Simulation summary

[PBE] cubic Hf3N4, +2% biaxial strain in the (111) plane: conduction-band effective mass = 0.42 m_0
[PBE] GaP (Pa-3): cell volume per atom = 19.2 Å³ per atom [lab value: GaP (F-43m): volume = 20.24 Å³/atom (diffraction)]